Calculated properties

| Compound | Symmetry | Case | experiment | Theory | Result |
|---|---|---|---|---|---|
| FePtCu2 | No. 99 | - | - | PET-OMat-S (machine-learned potential) | incompressibility 161 GPa |
| CuAuSn | No. 166 | - | - | PBEsol | N(E) within ~0.2 eV of E_F 0.342 states/eV per atom; unscreened plasma energy averaged over polarisation directions 7.072 eV; intraband plasma energy for polarisation parallel to the basal plane 7.540 eV; ħω_p,c 6.025 eV; product of resistivity and electron mean free path, averaged over directions 10.49 10⁻¹⁶ Ω m²; resistivity–mean free path product in the basal plane 9.464 10⁻¹⁶ Ω m² |
| VReS3Se | No. 156 | in the unit cell of WReS3Se | - | rVV10 | near-E_F spin polarization -20.93 %; largest single-site spin moment (m_max) 0.622 Bohr magnetons |
| Li2SrI4 | No. 12 | - | - | HSE06 | theoretical smallest valence-to-conduction band gap at the same k-point 5.112 eV |
| diamond-cubic Ge | No. 227 | - | volume 22.63 Å³/atom (298 K, diffraction) | r²SCAN | average volume per atom 23 Å3/atom |
| CaB2SnO6 | R-3c | - | - | r2SCAN+rVV10 | theoretical smallest valence-to-conduction band gap at the same k-point 5.074 eV |
| LiSr4B3N6 | No. 229 | - | volume 14.80 Å³/atom (diffraction) | LDA | average volume per atom 14 Å3/atom |
| SrCa2SnO | P4/mmm | - | - | HSE06 | average volume per atom 24 Å3/atom |